Calculated properties

With RPBE, we obtain for rhombohedral Ca2Pd6Si(10-11) surface (space group No. 166) an adsorption energy of whole CO2 in RPBE of -0.30 eV.

Calculations on Mg2BN2F (space group P-6m2) (face: (0 0 1)) with r2SCAN+rVV10 yield a share of the equilibrium shape on {0001} of 36 %.

With r2SCAN+rVV10, we obtain for triclinic PtGe2Si3As2 (space group No. 2) an energy of formation of -0.2 eV per atom.

With r2SCAN+U+rVV10, we obtain for FeAsO3(SO4) (space group P-3) a bulk modulus of 65 GPa.

With r2SCAN+rVV10, we obtain for monoclinic Na3SiTe3 (space group No. 14) a density of 3.75 g/cm³, an energy above competing phases of 4 meV/atom and a cohesive energy of 3.05 eV/atom. Measurements on Na3SiTe3 (P21/c) find a density of 3.7 g/cm³ (K6Sn2Te6 type, direct density measurement).

Calculations on BaW24Al4B24As2 (space group P-42m) with r2SCAN yield a shear modulus of 119 GPa and a Young's modulus of 298 GPa.

With r2SCAN, we obtain for orthorhombic Ti2VCrBC3 (space group No. 63) a volume of 9 Å³ per atom.

Calculations on rhombohedral SrLa12Sn2TcO24 (space group No. 148) with HSEsol yield a volume of 17 Å³ per atom.

Calculations on cubic SnTe (space group No. 221) with r2SCAN+rVV10 yield a shear modulus of 7 GPa and a Young's modulus of 19 GPa. Experimentally, SnTe (Fm-3m) has a shear modulus of 20.8 GPa (isotropic average of measured elastic constants) and a Young's modulus of 51.2 GPa (ultrasonic pulse echo).

With r2SCAN, we obtain for monoclinic MoNi (space group No. 11) a net moment of 0.0 μB per atom.

With r2SCAN, we obtain for monoclinic Y2ThNi2(20-1) surface (space group No. 12) (spin polarisation off) a surface energy of 1.1 J/m².

With a search for hops corrected in HSE06 (with a learned potential, which alone relaxed some or all structures), we obtain for cavoite (CaV3O7) a migration barrier for interstitial Cu along the easiest path, by HSE06 of 0.48 eV.

Calculations on triclinic AlSi2B4O5N4(OH) (space group No. 2) with G0W0 with the Bethe-Salpeter equation (from r2SCAN) (remark: estimated for the indirect exciton, with the direct one at 5.70 eV) yield a calculated optical gap by G0W0 and the Bethe-Salpeter equation of 5.00 eV.

With r2SCAN, we obtain for monoclinic LiBC8 (space group No. 12) an energy of formation of -0.1 eV per atom.

With r2SCAN, we obtain for Zr32N43 (space group C2/m) a shear modulus of 106 GPa and a Young's modulus of 266 GPa.

Calculations on Ni4GeO6 (space group C2/m) with r2SCAN+U yield a largest atomic moment of 1.68 μB, a magnetisation of 0.00 T and a lead of parallel spins over the best other order of -60 meV per magnetic atom.

With r2SCAN, we obtain for rhombohedral SrCa2Cd2As2Se2 (space group No. 166) a shear modulus of 33 GPa and a Young's modulus of 81 GPa.

Calculations on tetragonal Y6ZnS5 (space group No. 129) (spin polarisation off) with r2SCAN yield an energy of formation of -2.0 eV per atom.

With r2SCAN, we obtain for monoclinic Ca3Lu3Ir3PtGe2Si4 (space group No. 8) a bulk modulus of 103 GPa.

Calculations on orthorhombic Rb5Gd2Sc3O10 (space group No. 63) with r2SCAN+rVV10 yield a net moment of 0.0 μB per atom.

With r2SCAN, we obtain for the (20-3) surface of Er4Mg3Si2 (space group P2/m) a surface energy of 1.1 J/m².

Calculations on orthorhombic SrSc2O4(130) surface (space group No. 63) with r2SCAN yield a surface energy of 0.9 J/m².

Calculations on hexagonal ZrVZn4 (space group No. 186) with r2SCAN yield a shear modulus of 73 GPa and a Young's modulus of 182 GPa.

Calculations on trigonal Ag7Au2(11-20) surface (space group No. 162) with r2SCAN yield a surface energy of 1.0 J/m².